Computed values

| Crystal | Symmetry | System | Theory | Remark | Highest phonon wavenumber at q = 0 (without LO–TO splitting) [cm^-1] | lab value |
|---|---|---|---|---|---|---|
| purple gold (AuAl$_{2}$) | - | -1.2% (001) biaxial strain | EAM (force field) | without LO-TO splitting | 195 | - |
| TeSeO6 | R-3 | - | r2SCAN | without LO-TO splitting | 794 | - |
| ScHfSbO$_{6}$ | P312 | - | SevenNet-0+D3(BJ) (machine-learned potential) | without LO-TO splitting | 650 | - |
| Ti5In | P-62m | +1% biaxial strain in the (0001) plane, other dimensions held | SevenNet-l3i5 (machine-learned potential) | without LO-TO splitting | 186 | - |
| ScCuS$_{2}$ | P$\bar{4}$2$_{1}$m | - | PBEsol | without LO-TO splitting | 366 | - |
| 4H-copper | P6$_{3}$/mmc | - | LDA+SOC | without LO-TO splitting | 274 | - |
| Lu5C | R-3m | on the lattice of Sc5C | PET-OMAD-S (machine-learned potential) | without LO-TO splitting | 484 | - |
| epsilon-Ag3Sn | Pmmn | -2% biaxial strain in the (001) plane | MACE-MPA-0 (machine-learned potential) | without LO-TO splitting | 142 | - |
| yttrium orthovanadate | I4$_{1}$/amd | - | PBEsol | without LO-TO splitting | 900 | highest zone-centre phonon = 891 cm⁻¹ (powder, FT-Raman) |
| Mg$_{2}$Hg$_{2}$S$_{3}$Se | R3m | - | PET-OMat-S (machine-learned potential) | without LO-TO splitting | 343 | - |
| Pb$_{3}$Si$_{11}$ | I$\bar{4}$m2 | - | PBEsol | without LO-TO splitting | 464 | - |
| Nb$_{3}$Au$_{2}$ | I4/mmm | - | HSE06 | without LO-TO splitting | 254 | - |